Computed values

Task: estimate the DFT (PBEsol) result for Ta2Au in Fmmm.
Answer: lowest optical phonon at the zone centre (negative if imaginary) 68.90 cm⁻¹

Q: What does HSE06 hybrid DFT give for La6BiSe12 in #148?
A: The density of states within about 0.4 eV of the Fermi level is 0.156 states/eV per atom.

Task: estimate the HSE06 hybrid DFT result for MgGa2Se2Te2 in #5 (biaxially strained by +2% in the (100) plane, cell otherwise fixed).
Answer: calculated smallest direct gap 2.204 eV

Q: What does DFT (PBEsol) give for BaMn2Sn2 in #139?
A: The volume is 24 Å³/atom.

Task: estimate the HSE06 hybrid DFT result for SrPdZn2In in #44.
Answer: formation energy -0.5 eV/atom

Q: What does r2SCAN meta-GGA give for ordered In0.4Ga0.2Al0.4N in #160 (uniaxial strain ε = +2% along [1-100])?
A: The mean transverse strain is -0.508 %.

Task: estimate the DFT (PBEsol) result for Ba3Bi4O9 in #155 (remark: doubtful).
Answer: electron effective mass 0.38 m_e

Q: What does r2SCAN+SOC give for ordered W1.5Mo0.5AlC in #156?
A: The formation energy is 0.0 eV/atom.

Task: estimate the DFT (PBEsol) result for LiHfPtGa in #216.
Answer: electron effective mass 1.74 m_e

Experimentally, unstrained ScCo3B2 (P6/mmm) has a volume of 10.27 Å³/atom (diffraction).
Task: estimate the HSE06 hybrid DFT result for ScCo3B2 in P6/mmm (+1% uniaxial strain along [11-20]).
Answer: volume 10 Å³/atom

Q: What does DFT (PBEsol) give for Y2Ga2AlAs5 in R3m?
A: The electron effective mass is 0.07 m_e.

Task: estimate the PET-OMAD-S (machine-learned potential) result for In6P3AsSb2 in #156.
Answer: bulk modulus 52 GPa

Q: What does N12 give for LiCd2InSe4 in #121?
A: The elastic constant C33 is 53.52 GPa, the elastic constant C44 is 22.74 GPa, the highest zone-centre vibration of the computed cell is 312.7 cm⁻¹, the Poisson's ratio (Hill average) is 0.326, the longitudinal speed of sound in a polycrystal is 3.454 km/s and the transverse speed of sound in a polycrystal is 1.756 km/s.

Task: estimate the DFT (PBEsol) result for KRhO2 in #164.
Answer: bulk modulus 122 GPa

Task: estimate the MACE-MPA-0 (machine-learned potential) result for Zr4SnPN2 in #187.
Answer: elastic constant C44 102.9 GPa, Poisson's ratio (Hill average) 0.281, longitudinal speed of sound in a polycrystal 6.398 km/s, transverse speed of sound in a polycrystal 3.529 km/s and elastic Debye temperature 461.7 K

When AgInSe2 (chalcopyrite, I-42d) is measured, the band gap is 1.24 eV.
Q: What does DFT (PBEsol) give for silver indium selenide (AgInSe2) in #166?
A: The calculated band gap is 0.0 eV.